Calculated properties

compound & space group & case & method & remark & result & measured \\
\hline
enargite-type Cu$_3$PS$_4$ & - & - & Boltzmann equation in r2SCAN & - & wave-like tunneling fraction of the lattice thermal conductivity at 300 K from the Boltzmann transport equation with r2SCAN 3.44 %; ratio of maximum to minimum directional lattice thermal conductivity at 300 K from the Boltzmann transport equation with the r2SCAN functional 1.38; smallest principal value of the lattice thermal conductivity tensor at 300 K calculated with the r²SCAN functional 4.14 W/(m K); mean phonon Γ/ω at 300 K (r2SCAN BTE) 3.09 %; average κ$_L$ at 300 K (BTE, r2SCAN) 4.76 W/(m K) & - \\
Cr$_5$Sr$_5$O$_{14}$ & R$\bar{3}$m & - & r2SCAN+U & - & computed E$_g$ 0.0 eV & - \\
ZnSrAsF & P4/nmm & - & r2SCAN & - & computed E$_g$ 1.1 eV & - \\
ScMn6Ge6 & P6/mmm & - & r2SCAN+DMFT at 600 K with a fixed double counting & - & relative change in resistivity for a tenfold reduction in the assumed scattering rate 6 %; S²σ (paramagnetic, DMFT, T = 600 K) 0.1 μW/(cm K²); κ$_{el}$ (DMFT, PM phase, T = 600 K) 8.6 W/(m K) & - \\
Rb2PbO3 & Cmc21 & - & r2SCAN & - & average volume per atom 20 Å3/atom & volume = 20.34 Å³/atom (diffraction) \\
Fe$_2$Mn$_5$ & C2/c & - & r2SCAN & - & E$_{form}$ 0.1 eV/atom & - \\
Sc$_3$SiTe$_2$ & Immm & - & r2SCAN+rVV10 & - & E$_{form}$ -1.2 eV/atom & - \\
BeSiSb$_2$ & I$\bar{4}$2d & - & AMSET without the carriers' screening of phonons (r2SCAN's bands fitted to HSE06's, with spin-orbit coupling) & - & relative contribution of polar optical phonons to hole scattering in the pure crystal at 600 K 64 %; AMSET p-type PF_best/PF_worst at 600 K and the optimal doping for the best axis 1.1; maximum p-type power factor along the best axis at 600 K from AMSET 58.1 μW/(cm K²); σ (p = 10¹⁹ cm⁻³, 600 K, AMSET) 426 S/cm; hole mobility at p = 10¹⁹ cm⁻³ and 600 K (AMSET) 266 cm2/V·s & - \\
(001)-oriented CsTe$_4$ surface & P2$_1$/c & - & r2SCAN & - & E$_{surf}$ 0.1 J/m^2 & - \\
BeGeAs2 & I-42d & - & HSE06 & - & magnetic moment per atom 0.0 μB per atom & - \\
(01$\bar{1}$2)-oriented MoV$_3$O$_6$ surface & R3 & - & r2SCAN+rVV10 & - & E$_{surf}$ 1.7 J/m^2 & - \\
LiCaAs & Pnma & - & r2SCAN+rVV10 & - & κ$_L$ along a at 300 K (BTE, r2SCAN) 6.06 W/(m K); κ$_{ph}$(300 K) parallel to b from the Peierls–Boltzmann equation at the r²SCAN level 6.70 W/(m K); κ$_L$ along c at 300 K (r2SCAN-BTE) 4.38 W/(m K); r2SCAN BTE mean free path Λ$_{50}$ at 50% thermal conductivity accumulation at 300 K 25.9 nm; directionally averaged lattice thermal conductivity κ$_l$ at 300 K for a monoisotopic composition (Peierls–Boltzmann equation, r2SCAN) 5.78 W/(m K); four-phonon contribution to the total scattering rate of heat-carrying phonons at 300 K (BTE, r2SCAN) 10.1 % & - \\
Ti$_3$NiZnMgO$_9$ & P3 & - & r2SCAN+U & the magnetic order is undecided & largest atomic magnetic moment 1.69 μB; magnetization 0.00 T; FM stabilisation energy against the most favourable competing order 0.0 meV per magnetic atom & - \\
Pd$_{25}$Ge$_9$ & P$\bar{3}$ & - & r2SCAN+rVV10 & - & average volume per atom 15 Å3/atom & - \\
beta-VAgO$_3$ & Cm & - & a photodiode's simulation (drift-diffusion, with HSE06's gap and AMSET on r2SCAN's bands) & relaxed again to an a axis 11% shorter than its try's & photodetector bandwidth 0.15 GHz; product of 3 dB bandwidth and QE 0.15 GHz; photocurrent density at saturation 14.0 A/cm²; quantum efficiency at a wavelength of 248 nm 100 % & - \\
CdMg$_5$S$_6$ & C2/m & - & Boltzmann transport with scattering in proportion to the density of states (r2SCAN's bands fitted to HSE06's, with spin-orbit coupling) & - & Seebeck coefficient at 600 K and an electron concentration of 10²¹ cm⁻³ with a scattering rate proportional to the density of states -14 μV/K; p-type Seebeck coefficient S (p = 10²¹ cm⁻³, T = 600 K, τ⁻¹ ∝ DOS) 3 μV/K & - \\
Hf4C3Sb & P63/mmc & - & r2SCAN with spin-orbit coupling & - & band gap calculated with r2SCAN including spin-orbit coupling 0.00 eV & - \\
Nb$_2$ZnPb$_3$O$_9$ & Cm & gap: HSE06, wavelength: 589, thickness: 500 & r2SCAN & - & computed E$_P$ at the smallest direct gap 0.02 eV & - \\
Li2BaMg(PO4)2 & P-3 & - & Boltzmann equation in the hybrid HSE06 & - & relative coherence contribution to the lattice thermal conductivity at 300 K (BTE, HSE06) 17.67 %; HSE06 Boltzmann-transport lattice thermal conductivity anisotropy (highest/lowest direction) at 300 K 1.58; HSE06 Boltzmann-transport lattice thermal conductivity κ$_l$ along the poorest-conducting direction at 300 K 1.73 W/(m K); HSE06-BTE average phonon linewidth normalized by frequency at 300 K 4.88 %; HSE06 lattice thermal conductivity κ$_{lat}$ at 300 K, averaged over x, y and z 2.4 W/(m K) & - \\
Ga$_2$ScS$_4$ & R$\bar{3}$m & - & r2SCAN+rVV10 & - & E$_{form}$ -1.2 eV/atom & - \\
Sc$_3$LiS$_4$ & C2/m & - & r2SCAN & - & mass per unit volume 3.19 g/cm^3; formation energy ΔE$_{cp}$ relative to the most competing phases 0 meV/atom; cohesion energy 5.27 eV/atom; DOS(E$_F$) 0.36 per eV per atom & - \\
Ba$_2$OTe & P4/nmm & - & r2SCAN & - & ion-clamped dielectric constant (r²SCAN) 4.98 & - \\
Fe4CoGe & P4/mmm & - & PBEsol & - & E$_{form}$ 0.0 eV/atom & - \\
NbSb$_3$O$_8$ & Pc & - & the Bethe-Salpeter equation (on r2SCAN's bands) & - & Bethe-Salpeter binding energy E$_b$ of the first singlet exciton 0.283 eV; ΔE$_{ST}$ 33.6 meV; oscillator strength of the first bright exciton along its strongest polarization direction 0.4 per nm³; total oscillator strength of the lowest bright exciton 0.14 per nm³; energy difference ΔE between the first non-dark singlet state and the lowest singlet state 0.000 meV; E(first bright exciton) − E(S$_1$) 0.000 meV & - \\